Computed values

Compound, Symmetry, Functional, Atomic volume [Å3/atom], expt.
Pd6TeS5, R32, HSE06, 17.1, -
NiSn, P63/mmc, PBEsol, 16.8, volume = 18.18 Å³/atom (diffraction)
TaPd5Ag2, Fmmm, HSE06, 15.7, -
AuInO2, R-3m, HSE06, 14.7, -